Computed values

| Compound | Space group | System | Theory | Remark | Result | experiment |
|---|---|---|---|---|---|---|
| GeBiSb$_3$Te$_7$ | P3m1 | (0001) in-plane biaxial strain of -1.2% | rev-vdW-DF2 | - | strain component in the direction normal to (0001) 1.312 % | - |
| K3Li3PAs | R3m | -0.8% biaxial strain in the (0001) plane | PET-MAD-S 1.6 (machine-learned potential) | - | E$_{strained}$ − E$_{unstrained}$ 0.414 meV atom⁻¹; average in-plane normal stress (+ tensile, − compressive) -0.312 GPa | - |
| CdZnS2 | P3m1 | P3m1 order with 50% unlike pairs | SevenNet-0 (machine-learned potential) | - | cell volume per atom 23.1 A^3/atom | - |
| Ga$_3$AsSb$_2$ | I-4m2 | under uniaxial strain of +2.4% in the [001] direction, other dimensions fixed | r2SCAN meta-GGA | doubtful: differences from other cells or methods may come from unequal k-meshes, smearings or other settings | min. optical phonon freq. at Γ (imag. as negative) 49.33 cm^-1 | - |
| L12 Pt3Ni | Pm-3m | +1% biaxial strain in the (001) plane, other dimensions held | DFT (PBE) | - | density of states N(E) averaged over approximately E$_F$ ± 0.4 eV 1.489 states/eV per atom; maximum local spin moment 0.893 Bohr magnetons; E$_{strained}$ − E$_{unstrained}$ 4.556 meV atom⁻¹; average in-plane normal stress (+ tensile, − compressive) 4.760 GPa | - |
| KScSn$_2$O$_6$ | Amm2 | keeping the KScTi$_2$O$_6$ lattice | DFT (PBE) | - | average nearest-neighbor distance ⟨d$_{NN}$⟩ 2.046 Å; ⟨d$_{NN}$⟩ (Sn site, 4-fold coordination) 1.960 Å | - |
| PbGeSTe | Pmmn | - | DFT (PBE) | - | theoretical band gap 0.49 eV | - |
| RbAgO | I4/mmm | - | revPBE+D3(BJ) | - | theoretical band gap 1.59 eV | - |
| Hg$_6$S$_2$Se$_3$Te | P3m1 | keeping the Cd$_6$S$_2$Se$_3$Te lattice | DFT-LDA | - | Voigt–Reuss–Hill shear modulus 13.00 GPa; aggregate Young's modulus Y (VRH) 36.55 GPa; C$_{11}$ 82.61 GPa; C$_{12}$ 59.11 GPa; C$_{13}$ 50.77 GPa; C$_{33}$ 96.39 GPa | - |
| PbGe | F-43m | - | DFT (PBEsol) | - | a 6.309 Å; crystal density 7.402 g cm⁻³; average nearest-neighbor distance ⟨d$_{NN}$⟩ 2.732 Å; shortest bond length from Ge to its first coordination sphere 2.732 Å; longest Ge bond length in the first coordination shell 2.732 Å | - |
| TaRu | P4/mmm | +2.4% [100] uniaxial strain | DFT (PBE) | - | unit cell dimension c 3.385 Å; crystal density 14.55 g cm⁻³; average nearest-neighbor distance ⟨d$_{NN}$⟩ 2.761 Å; shortest bond length from Ru to its first coordination sphere 2.761 Å; longest Ru bond length in the first coordination shell 3.385 Å; strain averaged over the two transverse directions -0.858 % | unstrained TaRu (L1_0, P4/mmm): density = 14.83 g/cm³; unstrained TaRu (P4/mmm): a = 3.02, c = 3.37 Å (diffraction) |
| GeSiN2 | R3m | +2% biaxial strain in the (0001) plane, other dimensions held | PBE+D3(BJ) | - | average nearest-neighbor distance ⟨d$_{NN}$⟩ 1.833 Å; shortest bond length from Ge to its first coordination sphere 2.032 Å; longest Ge bond length in the first coordination shell 2.032 Å | - |
| LaIr$_2$ | Fd-3m | +2.4% [110] uniaxial strain | DFT (PBEsol) | - | cell volume per atom 18.7 A^3/atom | unstrained LaIr2 (Fd-3m): volume = 18.92 Å³/atom (diffraction) |
| HfZrNb$_2$N$_4$ | Pmmm | (100) in-plane biaxial strain of +0.75% | DFT (PBE) | - | cell volume per atom 11.4 A^3/atom | - |
| BaSnZr$_2$O$_6$ | I-42m | - | MACE-MPA-0 (machine-learned potential) | - | min. optical phonon freq. at Γ (imag. as negative) -103.5 cm^-1 | - |
| MoPdGe | P4/nmm | - | DFT (PBE) | - | theoretical band gap 0.00 eV | - |